## tetragonal Ge3 V5 (I4/mcm)
PBEsol results
volume per atom: 13.4 Å³ per atom
lab value: Ge3 V5 (P63/mcm): volume 14.23 Å³/atom (diffraction)